DFT results

We ran GLLB-SC on orthorhombic ditantalum pentoxide (Ta2O5) [#65] (+0.8% [100] uniaxial strain) and found that its hole conductivity effective mass (directional harmonic mean) is 2.702 m0.

We ran r²SCAN+rVV10 on orthorhombic boron nitride (BN) [#42] (+1.5% biaxial strain parallel to (010)) and found that its atomic volume is 9.2 Å³/atom. Experiment gives unstrained BN (F-43m) a volume of 5.91 Å³/atom (diffraction).

We ran HSE06 on tetragonal Sn2LaKO6 [#123] (+1.6% biaxial strain parallel to (001)) and found that its computed Eg^dir is 3.474 eV.

When trigonal Al3As2Sb [#156] is calculated with PET-MAD-S 1.6 (machine-learned potential), the atomic volume is 25.0 Å³/atom.

When epsilon-molybdic anhydride (+1.6% [010] uniaxial strain) is calculated with HSE06@PBE, the computed Eg^dir is 4.198 eV. In the lab, MoO3 (orthorhombic alpha-MoO3, Pnma) shows a smallest direct gap of 3.2 eV (nanostructure, diffuse reflectance spectroscopy).

When monoclinic MnGeSSe [#6] is calculated with rev-vdW-DF2, the density is 4.995 g/cm^3, the mean NN distance is 2.570 Å, the lattice constant a is 3.858 Å, the unit cell dimension b is 3.824 Å, the c is 10.75 Å and the lattice parameter β (conventional cell) is 90.05 deg.

When rhombohedral GeSc2Se2Te2 [#160] (at a pressure of 3 GPa) is calculated with LDA, the DOS within ~0.2 eV of EF is 0.841 states/eV per atom.

When cubic In4CdMgO8 [#216] is calculated with PBEsol (remark: doubtful), the hole conductivity effective mass (directional harmonic mean) is 8.607 m0.

When alpha-tungsten monocarbide (-0.5% biaxial strain parallel to (0001)) is calculated with PET-OMat-S (machine-learned potential), the strain-induced change in total energy is 1.377 meV per atom and the mean in-plane stress (negative in compression) is -4.218 GPa.

We ran PBE+U on hexagonal AuEu2K3As2 [#194] and found that its formation energy is -0.52 eV atom⁻¹.

When a nanosheet of Bi5SbS9 (strained +1% along both in-plane axes) is calculated with PBE, the strain-induced change in total energy is 1.314 meV per atom and the mean in-plane stress (σxx + σyy)/2 (negative in compression) is 0.850 N/m.

When Sn2Ge2Se3Te [Pm] (+1.6% uniaxial strain along [010], other dimensions held) is calculated with HSE06@PBE, the computed energy gap is 0.79 eV.

We ran BLYP on rhombohedral AlScLa2O6 [#148] (+0.8% biaxial strain parallel to (0001)) and found that its hole conductivity effective mass (directional harmonic mean) is 1.041 m0.

When orthorhombic InNiCoZr2 [#65] (-1.5% biaxial strain parallel to (001)) is calculated with PBEsol, the DOS within ~0.2 eV of EF is 0.782 states/eV per atom, the strain-induced change in total energy is 4.953 meV per atom and the mean in-plane stress (negative in compression) is -2.943 GPa.

When SrCaTi2O6 [I-42m] is calculated with PBEsol, the formation energy is -3.24 eV atom⁻¹.

We ran LDA on a nanosheet of GeSSe (uniaxial strain εyy = +2.4%, y in-plane and ⊥ shortest lattice vector) (remark: doubtful) and found that its WF is 5.54 eV.

When orthorhombic Al3TaTi2 [#47] (+3% biaxial strain parallel to (100)) is calculated with EAM (force field) (remark: doubtful: it relaxed to a cell whose proportions differ from the given one's by over 8%), the strain-induced change in total energy is 15.16 meV per atom and the mean in-plane stress (negative in compression) is 4.302 GPa.

When rhombohedral Pd2TaScSi2 [#160] is calculated with PET-OMat-S (machine-learned potential), the formation energy is -0.56 eV atom⁻¹.

We ran PBEsol+SOC on trigonal PdNa2C2 [#164] and found that its hole conductivity effective mass (directional harmonic mean) is 0.750 m0.

When CaZn3O4 [R3m] (-3.6% uniaxial strain along [11-20]) is calculated with PBEsol, the atomic volume is 12.5 Å³/atom.

When tetragonal Ag2CaGeO4 [#121] is calculated with PBEsol, the bulk modulus is 95 GPa.

We ran PBEsol on Cd2SeTe [P3m1] and found that its density is 5.745 g/cm^3, its mean NN distance is 2.683 Å, its lattice constant a is 4.447 Å, its c is 7.280 Å and its shortest Cd–X distance (X any atom) is 2.637 Å.

We ran GFN1-xTB (tight binding) on PbSi7 [I-42m] and found that its c44 is 46.32 GPa, its isotropic Poisson ratio (VRH) is 0.288, its longitudinal wave speed cL in a polycrystal is 5.928 km s⁻¹, its shear sound speed (polycrystalline) is 3.233 km s⁻¹ and its Debye temperature ΘD from the average sound velocity is 372.5 K.

We ran r2SCAN on wurtzite indium mononitride (remark: without LO-TO splitting) and found that its highest optical phonon frequency at Γ is 572 cm⁻¹. Measurements on InN (F-43m) find a highest zone-centre phonon of 457 cm⁻¹ (film, Raman scattering).